Simulation summary

Ni2Ta4S11O (space group Cm) by DFT (r2SCAN) (remark: doubtful: the cell and its end members may not have kept one structure) => mixing energy relative to NiTa2O6 and NiTa2S6 in the P42/mnm structure 33.92 meV/atom
K2LiScI2Br4 (space group I4/m), +1.5% biaxial strain in the (110) plane by DFT (r2SCAN) => unit cell dimension a 7.364 Å, length of lattice vector c 12.08 Å, mass per unit volume 3.568 g/cm³, mean NN distance 2.892 Å, smallest first-neighbour distance of lithium 2.681 Å, first-shell Li bond distance (max.) 3.097 Å
cubic AlN (space group F-43m), under 1.5 GPa by DFT (r2SCAN) => mean κ_lat (T = 300 K) 322.4 W m⁻¹ K⁻¹, mean κ_lat of the monoisotopic crystal at T = 300 K 323.0 W m⁻¹ K⁻¹; vs observed: AlN (phase not stated) at ambient pressure: thermal conductivity = 180 W/(m K) (ceramic, sintered with 8% Y2O3, yttrium aluminate second phase)
Co6In2CN (space group Fm-3m) by PET-OMat-S (machine-learned potential) => incompressibility 193 GPa
Zr2Pt2AlSb (zirconium platinum aluminum antimonide) (space group I-42d) by DFT-PBEsol => computed minimum direct energy gap 1.093 eV
K4NiP2S8 (space group P-1) by EV93 (remark: doubtful) => hole effective mass (harmonic mean over directions) 9.186 m₀
CdIn2SnO6 (space group R3), +3% uniaxial strain along [1-100] by DFT (r2SCAN) => length of lattice vector c 14.52 Å, mass per unit volume 7.139 g/cm³, mean NN distance 2.102 Å, smallest first-neighbour distance of cadmium 2.202 Å, first-shell Cd bond distance (max.) 2.564 Å, mean ε_trans -1.058 %
C3FN (space group P2_1/m) by HSE06+D3 (remark: doubtful: two programs disagree under rVV10) => unit-cell parameter b 5.959 Å, length of lattice vector c 6.282 Å, interaxial angle β in the conventional cell 95.23 deg
BaSrCa2P2O (space group I4mm) by hybrid DFT (HSE06) => computed minimum direct energy gap 1.488 eV
V2PdAuS4 (vanadium palladium gold sulfide) (space group P-3m1) by DFT-PBEsol => elastic stiffness coefficient c33 463.3 GPa, elastic stiffness coefficient c44 34.40 GPa, Poisson's ratio (Voigt–Reuss–Hill average) 0.300, longitudinal sound velocity vl (polycrystalline) 5.400 km/s, vt (polycrystal) 2.886 km/s, θD^el 383.6 K
Cu2AlBSe4 (space group I-4) by PET-OMAD-S (machine-learned potential) => elastic stiffness coefficient c44 46.37 GPa, Poisson's ratio (Voigt–Reuss–Hill average) 0.318, longitudinal sound velocity vl (polycrystalline) 4.887 km/s, vt (polycrystal) 2.523 km/s, θD^el 315.9 K
SnGe3Si6 (space group I-4m2), uniaxial [110] strain of -3% by GFN1-xTB (tight binding) => strain energy per atom 4.824 meV/atom, uniaxial stress (tension positive) -2.116 GPa
Au4Cu2Ga (space group I4/mmm) by HSEsol => N(E) within ~0.2 eV of EF 0.231 states/eV per atom
Al2BP2As (space group I-4m2), uniaxial [100] strain of +1% by DFT-PBEsol => lowest zone-center optical phonon frequency (negative if imaginary) 92.59 cm^-1, mean κ_lat (T = 300 K) 24.52 W m⁻¹ K⁻¹, κ_lat ⊥ c at 300 K 28.98 W m⁻¹ K⁻¹, mean κ_lat of the monoisotopic crystal at T = 300 K 24.65 W m⁻¹ K⁻¹
Ag2HgSnSSe3 (space group Cm) by DFT-PBEsol => enthalpy of formation -0.22 eV atom⁻¹
cooperite (PtS) by DFT (r2SCAN) => lowest zone-center optical phonon frequency (negative if imaginary) 108.8 cm^-1, mean κ_lat (T = 300 K) 74.03 W m⁻¹ K⁻¹, κ_lat ⊥ c at 300 K 76.35 W m⁻¹ K⁻¹, lattice thermal conductivity parallel to c (300 K) 69.38 W m⁻¹ K⁻¹, mean κ_lat of the monoisotopic crystal at T = 300 K 77.83 W m⁻¹ K⁻¹
BeAg2GeS4 (space group I-4) by DFT-PBEsol => computed bandgap 1.34 eV
CsAgC2 (space group P4/mmm) by rev-vdW-DF2 => computed bandgap 2.40 eV
A15 Ti3Pt, [001], [110] shear strain component = +3% by DFT-PBEsol => N(E) within ~0.2 eV of EF 1.206 states/eV per atom, strain energy per atom 2.301 meV/atom, shearing stress 1.702 GPa
wurtzite-stannite MnCu2SiS4 by r²SCAN+rVV10 => highest spin moment of any atom 4.362 Bohr magnetons; vs observed: ordered moment = 4.1 μB (for Mn, give or take 0.1, at 2 K, by neutron diffraction, on a powder)
Mg-Y-Al-In compound Mg3Y6Al2In (space group Immm), [010], [001] shear strain component = +1.5% by DFT-PBEsol => N(E) within ~0.4 eV of EF 0.631 states/eV per atom, strain energy per atom 1.059 meV/atom, shearing stress 0.913 GPa
Zn-Zr compound ZnZr3 (space group Pmmn), lattice fixed to that of MgZr3 by DFT-PBEsol => electron-phonon coupling constant λ 0.701, electron MFP at 300 K 1.670 nm
Cu-Rh-Al compound CuRh3Al4 (space group Pmmm) by SevenNet-l3i5 (machine-learned potential) => enthalpy of formation -0.90 eV atom⁻¹
stannite Zn2CuInS4 by DFT-PBEsol => highest phonon frequency at q = 0 for the cell used in the calculation 333.6 cm^-1
Hf2O (hafnium oxide) (space group P-3m1) by DFT-PBEsol (remark: without LO-TO splitting) => highest Γ-point phonon frequency 421 cm^-1
RbYSnBr6 (space group P312), on the lattice of RbScSnBr6 by hybrid DFT (HSE06) => computed bandgap 4.31 eV
Sc2GaAlN4 (space group P2/m), -1% uniaxial strain along [100] by PET-OMat-S (machine-learned potential) => strain energy per atom 0.924 meV/atom, uniaxial stress (tension positive) -2.927 GPa
Ca-Pd-Al compound CaPdAl6 (space group P4/mmm) by DFT-PBEsol => lowest zone-center optical phonon frequency (negative if imaginary) 101.2 cm^-1, phonon resistivity ρph perpendicular to c at T = 300 K 10.98 micro-ohm cm, phonon contribution to the c-axis resistivity at 300 K 15.21 micro-ohm cm, electron-phonon coupling constant λ 0.306, electron MFP at 300 K 13.49 nm
V-Ni compound V3Ni (space group Pm-3n) by r²SCAN+rVV10 => N(E) within ~0.2 eV of EF 1.380 states/eV per atom
Ta2AgF12 (tantalum silver fluoride) (space group P-1) by vdW-DF3-opt2 => enthalpy of formation -2.86 eV atom⁻¹
Sc-Zr-Ti-Ag compound Sc2ZrTiAg8 (space group I4/mmm) by DFT-PBEsol => volume 17.7 Å³/atom
CsLiGeF6 (space group P312) by WC => volume 17.1 Å³/atom